Q: What does GW (G0W0@PBE) give for ordered Ga0.25Al0.75P0.5Sb0.5 (P-4m2) (biaxially strained by +3% in the (001) plane, cell otherwise fixed)?
A: The calculated direct band gap is 1.208 eV.

Q: What does r²SCAN give for GaAlO3 (R32) (-3.6% biaxial strain in the (10-10) plane)?
A: The calculated band-gap energy is 5.25 eV.
In experiments on GaAlO3 (alloy, R-3c), the band gap is 6.45 eV (film, XPS energy-loss onset).